According to HISS+SOC, a neutral Te-site vacancy (site 1 of 4) in Ge₄STe₃ [Cm, #8] (32-atom simulation cell) has a computed widest gap near the Fermi level of 0.663 eV and a computed gap between filled and empty levels of 0.663 eV.
At the optB88-vdW level, In₇Te₁₀ [R32, #155] shows a computed widest gap near the Fermi level of 0.854 eV and a computed gap between filled and empty levels of 0.854 eV.
At the B3LYP level, a neutral Al-site vacancy (site 3 of 4) in Al₄GaIn₃N₈ [Cm, #8] (32-atom simulation cell) (remark: doubtful: the moment doesn't fit the electron count, so bands are partly filled on this k-mesh) shows a computed widest gap near the Fermi level of 1.598 eV, a computed gap between filled and empty levels of 0.000 eV, a net spin moment of the cell of 2.5 μB and a largest spin moment on one atom of 0.499 μB.
According to HSE12s, a neutral Ga-on-In antisite in InGa3N4 [I-42m] (32-atom cell) has a computed widest gap near the Fermi level of 2.400 eV and a computed gap between filled and empty levels of 2.400 eV. When In0.25Ga0.75N (alloy, wurtzite, P63mc) is measured, the band gap is 2.71 eV (film, spectroscopic ellipsometry).
According to MN12-SX, a neutral Cd interstitial in CdS [P63mc] (32-atom cell) has a computed widest gap near the Fermi level of 1.004 eV and a computed gap between filled and empty levels of 0.296 eV. Measurements on undoped CdS (sphalerite, F-43m) find a band gap of 2.42 eV (298 K).
According to HSE, SnPSe3 [Pc] has a computed widest gap near the Fermi level of 1.725 eV and a computed gap between filled and empty levels of 1.725 eV. Experiment gives it a band gap of 2.0 eV (77 K).
At the DD-RSH-CAM level, Zn₂HgCdTe₄ [Pmm2, #25] shows a computed widest gap near the Fermi level of 1.520 eV and a computed gap between filled and empty levels of 1.520 eV.
At the DFT-LDA level, Al₂In₃N₅ [R3̄m, #166] shows a computed widest gap near the Fermi level of 1.316 eV and a computed gap between filled and empty levels of 1.316 eV. Experimentally, Al0.40In0.60N (alloy, P63mc) has an optical gap of 2.3 eV (film, 298 K, apparent gap, high residual carrier concentration, optical transmittance).
At the HSE level, a neutral Se self-interstitial in MnCs₂Se₂ [Ibam, #72] (30-atom simulation cell) (remark: not the ground state) shows a computed widest gap near the Fermi level of 2.549 eV, a computed gap between filled and empty levels of 2.549 eV, a net spin moment of the cell of 30 μB and a largest spin moment on one atom of 4.468 μB.
According to r²SCAN+rVV10, a neutral O vacancy (3-fold site) in In6ReO12 [R-3] (38-atom cell) has a computed widest gap near the Fermi level of 1.645 eV and a computed gap between filled and empty levels of 0.000 eV.
According to SCAN+rVV10, Zn₃BeTe₄ [P4̄3m, #215] has a computed widest gap near the Fermi level of 2.062 eV and a computed gap between filled and empty levels of 2.062 eV.
At the B3LYP level, a Se-on-Ge substitution in LiNbO3-type ZnGeO₃ (1-in-8 replacement) shows a computed widest gap near the Fermi level of 3.323 eV and a computed gap between filled and empty levels of 3.323 eV.
According to rev-vdW-DF2, a Bi-on-Sn substitution (next to 3 S and 3 Se) in Sn₂ZrS₂Se₄ [P3m1, #156] (1-in-8 replacement) (remark: doubtful: the moment doesn't fit the electron count, so bands are partly filled on this k-mesh) has a computed widest gap near the Fermi level of 0.201 eV and a computed gap between filled and empty levels of 0.000 eV.
According to HSE, a Te-on-S substitution in Pb₄SSe₃ [P1̄, #2] (1-in-4 replacement) has a computed widest gap near the Fermi level of 0.819 eV and a computed gap between filled and empty levels of 0.819 eV.
According to HISS, V substituting for Zn in Hg2Zn2SeTe3 [P-4m2] (1 in 8) has a computed widest gap near the Fermi level of 0.803 eV, a computed gap between filled and empty levels of 0.803 eV, a net spin moment of the cell of 3 μB and a largest spin moment on one atom of 2.641 μB.
At the r²SCAN+D3(BJ)-ATM level, Hg₄Cd₃MgTe₈ [Pmm2, #25] shows a computed widest gap near the Fermi level of 0.328 eV and a computed gap between filled and empty levels of 0.328 eV.
According to HSE, Al₂In₅CdSb₈ [I4̄, #82] (two widely spaced dopants) has a computed widest gap near the Fermi level of 0.715 eV and a computed gap between filled and empty levels of 0.000 eV.
According to DSH, SnCaS₂ [P4/nmm, #129] (remark: doubtful: the k-points may have missed a band edge, or a crossing of bands) has a computed widest gap near the Fermi level of 0.854 eV and a computed gap between filled and empty levels of 0.854 eV.
According to HSE, a neutral Cd-site vacancy (site 2 of 5) in Cd₅PbS₂Se₄ [Cm, #8] (36-atom simulation cell) has a computed widest gap near the Fermi level of 1.813 eV and a computed gap between filled and empty levels of 1.813 eV.
According to GGA-PBEsol, a Cd-on-Si substitution in Cu₂MgSiSe₄ [Pmn2₁, #31] (1-in-4 replacement) has a computed widest gap near the Fermi level of 0.829 eV and a computed gap between filled and empty levels of 0.000 eV.
According to HSE06+D3(BJ), a Ga-on-Si substitution in CdI2-type SiS₂ [P3̄m1, #164] (1-in-9 replacement) has a computed widest gap near the Fermi level of 1.935 eV and a computed gap between filled and empty levels of 0.000 eV.
According to LC-ωPBE, Hf₂GeSiO₈ [Cmmm, #65] has a computed widest gap near the Fermi level of 8.944 eV and a computed gap between filled and empty levels of 8.944 eV.
According to r²SCAN, Al₄In₂As₃Sb₃ [P3m1, #156] has a computed widest gap near the Fermi level of 0.209 eV and a computed gap between filled and empty levels of 0.209 eV.
At the r²SCAN level, a Ge-on-Sn substitution (6-fold site) in Sn₂SrTe₃ [Pmc2₁, #26] (1-in-8 replacement) shows a computed widest gap near the Fermi level of 0.656 eV and a computed gap between filled and empty levels of 0.656 eV.
At the DFT-LDA level, a neutral Te-site vacancy (5-fold site) in PbY₂Te₄ [P1̄, #2] (35-atom simulation cell) shows a computed widest gap near the Fermi level of 0.459 eV and a computed gap between filled and empty levels of 0.120 eV.
According to GGA-PBEsol, a Bi-on-Sb substitution in InMg₂SbN₄ [Pmn2₁, #31] (1-in-4 replacement) has a computed widest gap near the Fermi level of 0.845 eV and a computed gap between filled and empty levels of 0.845 eV.
According to TPSSh, a Hg-on-Zn substitution in ZnKP [P6̄m2, #187] (Hg doping level: 4.17%) (remark: doubtful: the k-mesh, or the interpolation on it, may be too coarse) has a computed widest gap near the Fermi level of 1.396 eV and a computed gap between filled and empty levels of 1.396 eV.
At the HSE level, tetradymite-type Bi₂Te₂Se [R3̄m, #166] shows a computed widest gap near the Fermi level of 0.777 eV and a computed gap between filled and empty levels of 0.777 eV. Experimentally, it has a band gap of 0.3 eV (kawazulite, rhombohedral tetradymite-type, single crystal, 295 K, infrared reflectance with Kramers-Kronig analysis).
At the HSE level, Sc3GaO6 [R-3] shows a computed widest gap near the Fermi level of 6.260 eV and a computed gap between filled and empty levels of 6.260 eV.
According to HSE, Al₄P₂AsSb [I4̄, #82] has a computed widest gap near the Fermi level of 1.828 eV and a computed gap between filled and empty levels of 1.828 eV.
According to HSE, an In-on-Mg substitution in CuYMgP₂ [P3m1, #156] (1-in-9 replacement) has a computed widest gap near the Fermi level of 0.564 eV and a computed gap between filled and empty levels of 0.000 eV.
According to r²SCAN, Si substituting for P (next to 1 Al and 3 Ga) in Ga3AlP4 [I212121] (1 in 16) has a computed widest gap near the Fermi level of 1.525 eV and a computed gap between filled and empty levels of 0.000 eV.